r2SCAN gives ZnAl2SeTe3 [P1] (-2.25% uniaxial strain along [001], other dimensions held) (remark: without LO-TO splitting) a maximum zone-center phonon frequency (no LO-TO splitting) of 354 cm-1.
HSE06+D3(BJ) gives Hf2Se4Te2Ti [C2/m, no. 12] a density of states within about 0.2 eV of the Fermi energy of 0.129 states/eV per atom.
LDA predicts that Ag2AsCl6K [R-3, no. 148] has a calculated electronic band gap of 2.66 eV.
CHGNet 0.3.0 (machine-learned potential) predicts that InMgRh2 [Fm-3m, no. 225] has a wavenumber of the lowest-lying optical phonon at the Brillouin zone centre (negative if imaginary) of 70.37 cm-1.
HSE06 predicts that RhV8 [I4/mmm, no. 139] (+2.4% [001] uniaxial strain) has a calculated electronic band gap of 0.00 eV.
SevenNet-l3i5 (machine-learned potential) gives GeW [P2_13, no. 198] (-1.5% [111] uniaxial strain) (remark: without LO-TO splitting) a maximum zone-center phonon frequency (no LO-TO splitting) of 240 cm-1.
r2SCAN predicts that Mg3S2Te2Zn [C2, no. 5] has a mean interatomic distance between magnesium and its 4 nearest neighbouring atoms of 2.625 Å and a mean interatomic distance between zinc and its 4 nearest neighbouring atoms of 2.513 Å.
HISS+SOC predicts that AsBi3Hg2Sn2 [C2, no. 5] has a calculated electronic band gap of 0.00 eV.
HISS predicts that Mg3O5Sr2 [Immm, no. 71] (+1.6% axial strain along [001] at fixed cross-section) has a calculated electronic band gap of 4.18 eV.
r2SCAN+D3(BJ)-ATM predicts that AuF4Sc [P4/mmm, no. 123] has a formation enthalpy of -2.85 eV per atom.
r2SCAN predicts that CaGaPt2Sr [Imm2, no. 44] has a formation enthalpy of -0.96 eV per atom.
PBEsol gives MoPRh [P-62m, no. 189] a density of states within about 0.2 eV of the Fermi energy of 0.455 states/eV per atom, a G_Hill of 123.6 GPa, a Hill-averaged Young's modulus of 321.7 GPa, a second-order elastic constant C11 of 439.0 GPa, a second-order elastic constant C12 of 242.5 GPa and a second-order elastic constant C13 of 166.0 GPa.
PBEsol+D3 gives AuH5Na2 [I4mm, no. 107] an atomic volume of 11.6 Å³/atom.
r2SCAN predicts that tiemannite (HgSe) ((111)-plane biaxial strain: -2%) (remark: without LO-TO splitting) has a maximum zone-center phonon frequency (no LO-TO splitting) of 125 cm-1. Measurements on unstrained HgSe (F-43m) find a highest zone-centre phonon of 132 cm⁻¹ (far-infrared reflectivity).
rSCAN gives D022 Al3Ta an atomic volume of 15.6 Å³/atom. Experimentally, it has a volume of 15.75 Å³/atom (293 K, diffraction).
HSE06 gives Ba2Ga3Si [Amm2, no. 38] an atomic volume of 28.0 Å³/atom.
LAK predicts that GaGeSi2 [Cm, no. 8] (remark: doubtful) has a mean magnitude of the group velocity on the Fermi surface of 8.744 10⁵ m/s.
PET-OMAD-S (machine-learned potential) gives PtSiTa [Pnma, no. 62] (remark: without LO-TO splitting) a maximum zone-center phonon frequency (no LO-TO splitting) of 409 cm-1.
PBEsol gives Mg3N3Ta [Cmcm, no. 63] ((100)-plane biaxial strain: +2%) an atomic volume of 13.3 Å³/atom.
HSE06 predicts that AgCuHgS4Sn [I-4, no. 82] ((100)-plane biaxial strain: +1%) has a calculated minimum vertical band gap of 0.803 eV, an elastic strain energy of 0.796 meV atom⁻¹ and an average in-plane stress (tensile positive) of 0.561 GPa.
r2SCAN predicts that CsH2NaPd [I4mm, no. 107] has a cell parameter a of 3.939 Å, a c-axis length of 14.50 Å, a calculated density of 3.904 g/cm3, an average nearest-neighbor distance ⟨dNN⟩ of 2.158 Å, a shortest H–neighbor distance in the first coordination shell of 1.662 Å and a distance from hydrogen to the furthest atom in its first coordination sphere of 1.683 Å.
SevenNet-l3i5+D3(BJ) (machine-learned potential) predicts that Na2AlGaS4 [I-42m] has a wavenumber of the lowest-lying optical phonon at the Brillouin zone centre (negative if imaginary) of 77.66 cm-1.
LDA gives Zr2TiS2Se4 [P3m1] an atomic volume of 21.7 Å³/atom.
PBEsol predicts that BeCd3S3Te [R3m, no. 160] has a conduction-band effective mass of 0.16 mₑ.
r2SCAN gives CuInTi [P6_3/mmc, no. 194] a formation enthalpy of -0.15 eV per atom.
SevenNet-l3i5 (machine-learned potential) predicts that ZnPtH6 [R-3] has an atomic volume of 10.1 Å³/atom.
LDA gives MnCoB [Ima2] an atomic volume of 8.4 Å³/atom.
HSE06 gives Mg2Pd3Sb [P-3m1] (+2.4% biaxial strain in the (0001) plane, other dimensions held) a calculated electronic band gap of 0.00 eV.
PBEsol gives F6In2MnZn [Fm-3m, no. 225] an atomic volume of 14.4 Å³/atom.
r2SCAN predicts that YScIn2N4 [P2/m] has an atomic volume of 12.9 Å³/atom.
HSE06 predicts that AgPdY2 [Fm-3m, no. 225] (remark: doubtful: it includes the strain energy of another functional's geometry) has a formation enthalpy of -0.68 eV per atom.
PBEsol predicts that Al2As3Ga [C222, no. 21] has an atomic volume of 22.9 Å³/atom.